Simulation summary

r2SCAN+rVV10 predicts that orthorhombic BaTa₂Se₂S₂ (space group No. 25) has a volume of 23.4 Å³/atom. DFT-r2SCAN predicts that rhombohedral ZnGeSiO₅ (space group No. 146) has a volume of 11.2 Å³/atom. r2SCAN+U gives MnAlZrO5 (space group P21/c) a volume of 10.3 Å³/atom. r2SCAN+rVV10 predicts that Pt2O2(SeO3) (space group P21/m) has a volume of 12.9 Å³/atom. DFT-r2SCAN predicts that tetragonal Li₁₀Rh₂H₇ (space group No. 123) has a volume of 9.9 Å³/atom. DFT-r2SCAN predicts that Cr4Si3 (space group P-31m) has a volume of 12.3 Å³/atom. DFT-r2SCAN predicts that monoclinic U₃N₅ (space group No. 14) has a volume of 14.3 Å³/atom. r2SCAN+U predicts that monoclinic CoPdZrO₆ (space group No. 14) has a volume of 10.2 Å³/atom. r2SCAN+rVV10 predicts that tetragonal BiSc₂F₃ (space group No. 129) has a volume of 15.2 Å³/atom. r2SCAN+U gives hexagonal NiO (space group No. 194) a volume of 9.2 Å³/atom. As measured, NiO (Fm-3m) has a volume of 9.11 Å³/atom (diffraction). DFT-r2SCAN predicts that tetragonal Ti₅N₄ (space group No. 87) (no spin) has a volume of 10.5 Å³/atom. r2SCAN+rVV10 predicts that trigonal Ag₂PtMoTe₆ (space group No. 162) has a volume of 26.7 Å³/atom. DFT-r2SCAN gives monoclinic Mg₂Ga₂O₃ (space group No. 11) a volume of 12.0 Å³/atom. r2SCAN+U gives Ni2Sc2O5 (space group P-1) a volume of 10.1 Å³/atom. DFT-r2SCAN predicts that Ba2Mn5N5 (space group I4/m) has a volume of 15.1 Å³/atom. r2SCANh predicts that orthorhombic Ba₃P₂F₄ (space group No. 21) has a volume of 23.4 Å³/atom. r2SCAN+rVV10 predicts that monoclinic LaScC₂ (space group No. 11) has a volume of 18.2 Å³/atom. DFT-r2SCAN gives orthorhombic TlPd₂TiO₅ (space group No. 47) a volume of 12.8 Å³/atom. r2SCAN+rVV10 gives CuN3 (space group I41/amd) a volume of 11.4 Å³/atom. r2SCAN+U gives orthorhombic Sr₃NiO₄ (space group No. 47) a volume of 14.9 Å³/atom. r2SCAN+rVV10 predicts that rhombohedral Ge₂Bi₅ (space group No. 166) has a volume of 29.2 Å³/atom. r2SCAN+rVV10 predicts that orthorhombic CoGeNS₂ (space group No. 62) has a volume of 14.8 Å³/atom. r2SCAN+rVV10 predicts that monoclinic Sn₃S₅ (space group No. 12) has a volume of 24.3 Å³/atom. DFT-r2SCAN gives orthorhombic CsK₆NaGe₄Si₄ (space group No. 61) a volume of 32.9 Å³/atom.